Calculated properties

## monoclinic Hf2Ir2Rh5Sb7Ta4 [C2]
r2SCAN meta-GGA results
average volume per atom: 20.7 A^3/atom

## trigonal GdN3Zr2 [P-3m1]
r2SCAN meta-GGA results
average volume per atom: 13.0 A^3/atom

## Y2WN2 [P4/nmm]
r2SCAN meta-GGA results
average volume per atom: 15.0 A^3/atom

## SrLa2AlThN3 [I4mm]
r2SCAN meta-GGA results
average volume per atom: 22.3 A^3/atom

## tetragonal CoIr2Ni2OsPt3Rh [P4mm]
r2SCAN meta-GGA results
average volume per atom: 13.6 A^3/atom

## SrSc2O4 [Fd-3m]
DFT (PBEsol) results
average volume per atom: 13.9 A^3/atom

## tetragonal Ba2Br2H5KNa2 [I4/mmm]
r2SCAN meta-GGA results
average volume per atom: 21.9 A^3/atom

## orthorhombic La2NNi [Cmcm]
r2SCAN meta-GGA results
average volume per atom: 20.5 A^3/atom

## triclinic Se4SnTe8Zn11 [P1]
r²SCAN+rVV10 results
average volume per atom: 26.9 A^3/atom

## tetragonal CuF3SSr2 [P4/nmm]
r2SCAN meta-GGA results
average volume per atom: 16.5 A^3/atom

## SrZnO2 [Pnma]
r²SCAN+rVV10 results
average volume per atom: 13.6 A^3/atom
experiment: volume = 13.90 Å³/atom (diffraction)

## rhombohedral Ca3O4V [R-3m]
r²SCAN+U results
average volume per atom: 12.7 A^3/atom

## BaTa8C8 [P-42m]
r2SCAN meta-GGA results
average volume per atom: 14.7 A^3/atom

## monoclinic Nb3Pd5Rh8 [C2/m]
r2SCAN meta-GGA results
average volume per atom: 14.6 A^3/atom

## cubic Au3La3Sb4 [I-43d]
r2SCAN meta-GGA results
average volume per atom: 26.6 A^3/atom

## tetragonal Mo4PbTc2W7 [P4/nmm]
r²SCAN+rVV10 results
average volume per atom: 16.4 A^3/atom

## rhombohedral CoSe (cobalt(II) selenide) [R3m]
r2SCAN meta-GGA results
average volume per atom: 15.8 A^3/atom
experiment: CoSe (P63/mmc): volume = 15.12 Å³/atom (diffraction)

## orthorhombic CeN4Zr2 [Cmcm]
r2SCAN meta-GGA results
average volume per atom: 13.2 A^3/atom

## triclinic B8Br2IIr6Pt2 [P-1]
DFT (PBEsol) results
average volume per atom: 18.8 A^3/atom

## rhombohedral Ba2O6TeZn [R-3m]
r²SCAN+rVV10 results
average volume per atom: 13.9 A^3/atom

## tetragonal Cd3MoN4 [I-42m]
r2SCAN meta-GGA results
average volume per atom: 15.2 A^3/atom

## cubic CdCu3O4 [Pm-3n]
r²SCAN+U results
average volume per atom: 10.7 A^3/atom

## monoclinic AgIn23S48Sb8 [Pm]
HSEsol results
average volume per atom: 23.5 A^3/atom

## Ba(OH)I [Pnma]
r²SCAN+rVV10 results
average volume per atom: 24.6 A^3/atom